compound & space group & system & observed & theory & remark & result \\
\hline
LaPdSb2 & P4/nmm & (103) surface & - & r2SCAN+rVV10 & - & surface energy γ 0.96 J m-2 \\
Hf2TiO6 & Pbcn & - & - & r2SCAN+rVV10 & - & E$_{form}$ -3.68 eV/atom \\
chalcopyrite LiGaTe$_2$ & - & - & - & r2SCAN+rVV10 & - & mass density 4.67 g/cm³; formation energy with respect to competing phases -20 meV per atom; cohesion energy 3.13 eV/atom \\
Ti2ReRu & Fm-3m & - & - & r²SCAN & - & bulk modulus B 234 GPa \\
Sc$_{11}$Ir$_4$ (111) surface & Fm-3m & - & - & r²SCAN & - & surface energy γ 1.48 J m-2 \\
PbSn$_4$Te$_5$ & I4/mmm & - & - & r2SCAN+rVV10 & - & magnetic moment per atom 0.00 Bohr magnetons per atom \\
Sr$_{14}$Sn$_3$As$_{12}$ & R3 & neutral strontium vacancy defect (Vac$_\text{Sr}$) & - & r²SCAN & - & change in net spin moment caused by a single vacancy 0.00 μB \\
TlBC$_4$N$_4$ (123) surface & I4$_1$/a & - & - & r²SCAN & - & surface energy γ 0.13 J m-2 \\
As$_2$Te$_3$ & P2$_1$/c & - & density 6.1 g/cm³; As2Te3 (C2/m): cohesive energy 2.64 eV per atom (heats of formation) & r2SCAN+rVV10 & - & mass density 5.74 g/cm³; formation energy with respect to competing phases 23 meV per atom; cohesion energy 2.71 eV/atom \\
Ra4ZrO6 & R-3c & - & - & r²SCAN & - & magnetic moment per atom 0.00 Bohr magnetons per atom \\
Hg$_2$GeSe$_4$ & I-4 & - & volume 25.87 Å³/atom (150 K, diffraction) & r²SCAN & - & cell volume per atom 27.2 Å^3/atom \\
ScZr$_6$N$_8$ & Fm-3m & - & - & r²SCAN & - & E$_{form}$ -1.90 eV/atom \\
Sc$_2$Ni$_3$Ga$_5$ & Cmc2$_1$ & - & - & r²SCAN & - & computed bandgap energy 0.00 eV \\
Mg$_2$CdZnSe$_4$ & I-42m & neutral selenium vacancy defect (Vac$_\text{Se}$) & - & HSE & - & change in net spin moment caused by a single vacancy 0.00 μB \\
BaSrAg$_3$ & Cmcm & neutral strontium vacancy defect (Vac$_\text{Sr}$) & - & r²SCAN & - & change in net spin moment caused by a single vacancy 0.00 μB \\
CuMg$_2$GaTe$_4$ & I-42m & - & - & r2SCAN+rVV10 & - & magnetic moment per atom 0.00 Bohr magnetons per atom \\
Ti$_3$Cr$_2$Ge$_3$ & P6$_3$/mcm & - & - & GGA-PBEsol & - & E$_{form}$ -0.54 eV/atom \\
Sc3Zr2In3 & P63/mcm & - & - & r²SCAN & - & average surface energy γ$_{avg}$ of the Wulff particle 1.33 J m-2; fractional area of the dominant set of symmetry-equivalent faces on the Wulff polyhedron 31 %; flatness of the minimum-surface-energy crystal shape 1.025; elongation of the Wulff shape 1; sphericity of the Wulff shape 0.97; E$_f$ of a 5 nm nanoparticle -0.141 eV/atom \\
Ti$_3$GeO & Cmcm & - & - & r²SCAN & - & mass density 5.79 g/cm³; formation energy with respect to competing phases 6 meV per atom; cohesion energy 5.70 eV/atom; density of states at the Fermi energy 0.46 per eV per atom \\
double perovskite Sr$_2$ZnMoO$_6$ & I4/m & - & - & an optimally tuned hybrid (PBE-based) & - & tuned short-range exact-exchange mixing parameter 20.0 %; spread Ω of the Wannier function used in the optimal tuning 1.35 Å² \\
Tb3InS & Pnma & - & - & r2SCAN+rVV10 & - & E$_{form}$ -1.21 eV/atom \\
Hg$_3$BeS$_4$ (102) surface & I-42m & - & - & r2SCAN+rVV10 & - & surface energy γ 0.43 J m-2 \\
Ga$_4$GeS$_4$ & Pa-3 & - & - & r²SCAN & - & electron effective mass for density of states calculations 0.21 mₑ; m*$_{DOS}$,h 2.11 mₑ; minimum interband spacing to the next-higher band over near-edge electron states 0.20 eV; m*$_e$ along the lightest axis 0.22 mₑ; electron effective mass in the heaviest direction 0.22 mₑ; abs(E$_c$↑ − E$_c$↓) 0.00 eV \\
Ni$_2$Si$_3$ (10-13) surface & P6$_3$/mmc & - & - & the study of adsorption in BEEF-vdW (on RPBE's structures) & - & BEEF-vdW ensemble spread of the H* binding energy 0.07 eV; BEEF-vdW ensemble spread of the S* binding energy 0.16 eV; spread of the difference between the H* and S* binding energies across the BEEF-vdW ensemble 0.21 eV \\
Er$_2$PtS & Cmcm & - & - & HSE & 4f levels left out & computed bandgap energy 0.00 eV \\
ZrB (0001) surface & R-3m & - & - & RPBE & - & DFT-RPBE adsorption energy E$_{ads}$ of H -1.059 eV; CO adsorption energy (RPBE) -2.37 eV; ΔE_H* − ΔE_CO* from RPBE 1.31 eV \\
anatase TiO$_2$ & I4$_1$/amd & - & - & HSE & - & magnetic moment per atom 0.00 Bohr magnetons per atom \\
YFe$_5$Al$_7$ & Imm2 & - & - & r²SCAN & - & mass density 4.90 g/cm³; formation energy with respect to competing phases -4 meV per atom; cohesion energy 4.40 eV/atom; density of states at the Fermi energy 0.39 per eV per atom \\
FeCo$_4$Al & C2/m & neutral cobalt vacancy defect (Vac$_\text{Co}$), Co-rich growth conditions & - & r²SCAN & - & formation energy 1.61 eV \\
Rb$_3$KCdCl$_6$ & R-3c & - & - & HSE & - & computed bandgap energy 5.54 eV \\
CdZn$_2$Se$_2$S & Cmc2$_1$ & start: HSE06 & - & GW (G0W0@HSE06) & - & computed bandgap energy 2.89 eV \\
Y$_2$MgBe$_2$Si$_2$O$_{10}$ & P2$_1$/c & - & - & r²SCAN & - & computed bandgap energy 5.60 eV \\